YZn₂ (space group #194) by SevenNet-0 (machine-learned potential) => ΔEf -0.4 eV per atom; vs observed: YZn2 (Imma): formation enthalpy -143.8 kJ/mol, or -0.4968 eV/atom (powder, 298 K, zinc vapour pressure by dew point)